Zn₂Th₅As₂N₆ in #166 by r²SCAN → density 9.09 g/cm³, cohesive energy 5.97 eV/atom
CaSnO₃ in #161 by r2SCAN+rVV10 → volume 12.5 Å³ per atom [experiment: CaSnO3 (Pm-3m): volume = 10.97 Å³/atom (diffraction)]
Y₂Pt in #62 by r²SCAN → density 8.19 g/cm³, energy above competing phases -16 meV/atom, cohesive energy 5.64 eV/atom, states at Fermi level 0.94 per eV per atom
Eu2PaO4Cl in P4/mmm by r²SCAN (remark: the magnetic order is undecided) → largest atomic moment 6.56 μB, magnetisation 1.20 T, size of the spin polarisation at Fermi level 100 %, lead of parallel spins over the best other order 4 meV per magnetic atom
LuThSb in I4/mmm by r2SCAN+rVV10 → density 10.38 g/cm³, cohesive energy 5.34 eV/atom, states at Fermi level 0.786 per eV per atom
CsLaZnTe₃ in #63 by r2SCAN+rVV10 → density 5.22 g/cm³, energy above competing phases -3 meV/atom, cohesive energy 3.72 eV/atom [experiment: density = 5.248 g/cm³ (orthorhombic, 153 K, calculated from X-ray cell)]
Ir(111) with a surface layer of Pd₃Ag (T = 180 °C, strain = +2%) by our DFT code (PBE) → lowest exchange energy with the second layer 1.11 eV, CO adsorption energy -1.52 eV, M-CO stretch of atop CO 437 cm⁻¹, C-O stretch of atop CO 2049 cm⁻¹
NiCuBe₂ in #225 by GGA-PBE → density 6.23 g/cm³, energy above competing phases 21 meV/atom, cohesive energy 4.20 eV/atom, states at Fermi level 0.38 per eV per atom
purple plague (AuAl2) in Fm-3m by GGA-PBE → density 7.49 g/cm³, energy above competing phases -147 meV/atom, cohesive energy 3.74 eV/atom, states at Fermi level 0.31 per eV per atom [experiment: density = 7.71 g/cm³ (fcc, X-ray density from lattice constant)]
Cs3Cu8Se6 in C2/m by GGA-PBE → energy of formation -0.46 eV per atom
CaNi4Zn2 in P42/mnm by r²SCAN → calculated band gap 0.00 eV
Si: silicon with 3 B added and 4 Si removed, in charge state −1, structure 51e3ad by r²SCAN → energy from the start -0.31 eV
NiPt₂Zn in #123 by r²SCAN → volume 13.6 Å³ per atom
2H-CuScO₂ in #194 by r²SCAN → volume 12.7 Å³ per atom [experiment: volume = 12.77 Å³/atom (100 K, diffraction)]
CsAl₇ in #166 by GGA-PBE → density 2.66 g/cm³, energy above competing phases 79 meV/atom, cohesive energy 3.01 eV/atom, states at Fermi level 0.11 per eV per atom
La₂SeBr₂ in #166 by r2SCAN+rVV10 → energy of formation -2.16 eV per atom
W Σ5(210) with two B by GGA-PBE → boundary energy -2.88 J/m², work of separation 5.43 J/m², segregation energy of the least bound solute -3.28 eV, boundary expansion 0.647 Å
cerium-doped {Y₉Sr₃}[Al₆Mg₂](Si₅Al₄Ga₃)O₄₈ garnet by VASP (LDA) → lattice constant of the host 11.996 Å, emission energy 2.420 eV, vibrational width at 300 K 224 meV
4H-SiC grown at T = 2100 °C with anion share 1 and doped with Al to 10^20.15 cm^-3 by HSE06 defect energies in mass action (remark: in holes, at the solubility limit) → log10 of the doping limit per cm³ 19.20
CaYCuCl6 in C2 by r2SCAN+rVV10 → volume 26.6 Å³ per atom
In₂O₂(CO₃) in #8 by r²SCAN → energy of formation -1.54 eV per atom
CaScSn in #139 by GGA-PBE → volume 28.5 Å³ per atom
KTbS₂ in #166 by r²SCAN (remark: 4f levels left out) → calculated least direct gap 3.33 eV
10 µm thick 4H-C drift layer doped at 2 × 10¹⁵ cm⁻³ by VASP (PBE) → breakdown voltage 2850 V, electrons' drift velocity at breakdown 1.38 10⁷ cm/s